mercury zinc gallium phosphide HgZnGaP$_2$ (space group P2/m) by GGA-PBE → volume 19.5 Å³ per atom
ordered Ga$_{0.5}$Al$_{0.5}$Sb (space group Pmc2$_1$) by AM05 (remark: doubtful: it includes the strain energy of another functional's geometry) → formation energy -0.12 eV per atom
indium lithium oxide InLiO (space group P4/mmm) by MS2 (remark: doubtful: it includes the strain energy of another functional's geometry) → formation energy -1.21 eV per atom
trigonal LN, space group Cc before optimization by GGA-PBEsol → volume 10.5 Å³ per atom; vs expt.: volume 10.62 Å³/atom (293 K, diffraction)
GeSi$_2$ (space group P3m1), uniaxially strained by +2% along [0001], zero transverse strain by HSE06@PBE → calculated smallest direct gap 1.956 eV
SnGe$_2$SiO$_8$ (space group C2/m) by MS2 → electron effective mass 0.25 electron masses
normal spinel cobalt gallate by SevenNet-l3i5 (machine-learned potential) (remark: not the ground state) → volume 10.8 Å³ per atom
ScAlB2N4 (space group P3m1) by GGA-PBEsol → hole mass (harmonic mean over directions) 0.781 m_e